Calculations on Mo6CoAg in No. 200 with GGA-PBEsol yield a magnetization M of 0.15 Bohr magnetons per atom.
Calculations on La2Ni8GaCu in No. 187 with LDA yield an enthalpy of formation of -0.34 eV/atom.
Calculations on B1 LiCl (+3% biaxial strain parallel to (111)) with GGA-PBEsol yield a static dielectric constant ε_0 of 13.9. Experimentally, unstrained LiCl (NaCl type, Fm-3m) has a static permittivity of 12 (infrared reflectivity oscillator fit).
Calculations on rock-salt RbBr in Fm-3m with SevenNet-l3i5 (machine-learned potential) yield a mean atomic volume of 43.7 Å³/atom. In experiments on it, the volume is 40.65 Å³/atom (diffraction).